First-principles data

At the r2SCAN level, AlMo2O8Rb [P-3m1, no. 164] shows a lowest optical phonon at the zone centre (negative if imaginary) of -30.99 cm⁻¹, a mean electronic relative permittivity of 2.871, a long-wavelength refractive index (mean over directions) of 1.694 and a birefringence (extraordinary less ordinary index) of -0.037.
According to PBEsol+DMFT, Co6PbSn2Zn3 [Immm, no. 71] has a largest lasting moment of a d shell in the paramagnet of 0.302 μB, a largest instantaneous moment of a d shell of 1.366 μB and a mass enhancement of the quasiparticles of 1.680.
According to WC, Ag2In [Cmcm, no. 63] (+1.5% biaxial strain in the (001) plane) has a density of states within about 0.2 eV of the Fermi level of 0.269 states/eV per atom.
At the r²SCAN+SOC level, HfMoRhZr [P4mm, no. 99] (at 9 GPa) shows a volume of 17 Å³ per atom.
According to r²SCAN+D3(BJ)-ATM, AuCl2HNa4 [P2/m, no. 10] has a lowest optical phonon at the zone centre (negative if imaginary) of 43.30 cm⁻¹, a mean electronic relative permittivity of 3.491 and a long-wavelength refractive index (mean over directions) of 1.868.
At the r2SCAN level, HgTe3Zn2 [P3m1, no. 156] (+1.2% shear strain between [1-100] and [11-20]) shows a computed band gap of 0.6 eV.
According to MACE-MPA-0 (machine-learned potential), BiNbO6Sr2 [R-3, no. 148] has a volume of 15 Å³ per atom.
At the DSH+SOC level, Gd2S3-type O3Sc2 [Pnma, no. 62] shows a computed band gap of 5.0 eV. In experiments on O3Sc2 (Ia-3), the band gap is 6.3 eV.
According to r2SCAN, CuMoNbTi [F-43m, no. 216] has a density of states within about 0.2 eV of the Fermi level of 0.945 states/eV per atom and a mean Fermi velocity of 3.484 10⁵ m/s.
At the HSE06 level, Ge5N8Sn [F-43m, no. 216] (+0.8% biaxial strain in the (001) plane) shows a computed band gap of 2.9 eV.
According to PBEsol, Ti6InSn2 [P-62m] has a volume of 18 Å³ per atom.
At the HSE03 level, AsClSe [P3m1, no. 156] shows a computed band gap of 1.6 eV.
At the PBEsol level, As4Cd3HgSb4 [R3m, no. 160] (+4.5% biaxial strain in the (0001) plane) shows a lowest optical phonon at the zone centre (negative if imaginary) of 30.80 cm⁻¹.
According to SCAN+rVV10, CaNiO6Ru [P312, no. 149] (on the lattice of BaRuNiO6) has a net moment of 0.2 μB per atom.
According to PET-OMAD-S (machine-learned potential), K4Pb2S2SeTe [Pm, no. 6] has a shear modulus (Hill average) of 5.51 GPa, a Young's modulus (Hill average) of 14.34 GPa, a highest zone-centre vibration of the computed cell of 283.1 cm⁻¹, a Poisson's ratio (Hill average) of 0.300, a longitudinal speed of sound in a polycrystal of 2.261 km/s and a transverse speed of sound in a polycrystal of 1.208 km/s.
According to PBEsol, NbPSi [P4/nmm, no. 129] (+3% shear strain between [001] and [110]) has a lowest optical phonon at the zone centre (negative if imaginary) of 124.0 cm⁻¹.
According to PBEsol, NNbO2Sr [Ima2, no. 46] (remark: without LO-TO splitting) has a top optical phonon of 947 cm⁻¹.
At the DD-r²SCANH level, AsCdPSi [I2_12_12_1, no. 24] shows a computed band gap of 1.9 eV.
At the r2SCAN level, MnPt8 [I4/mmm, no. 139] shows a volume of 15 Å³ per atom.
According to r2SCAN, ZnBiTe [Pmn21] (remark: doubtful) has a density of states within about 0.2 eV of the Fermi level of 0.354 states/eV per atom.
At the PBEsol level, Pb4S3Se5 [Cm, no. 8] shows a density of states within about 0.4 eV of the Fermi level of 0.546 states/eV per atom, a highest zone-centre vibration of the computed cell of 243.5 cm⁻¹ and an energy of mixing from PbS2 and PbSe2 in the Fd-3m structure of 1.861 meV/atom.
According to HSE06, Al3N6Sc2Y [P3m1, no. 156] has a computed band gap of 1.1 eV.
At the r2SCAN level, Be3CdSTe3 [R3m, no. 160] shows an energy of formation of -0.5 eV per atom.
According to PBEsol, AlC2STi4 [P-6m2, no. 187] has a bulk modulus of 163 GPa.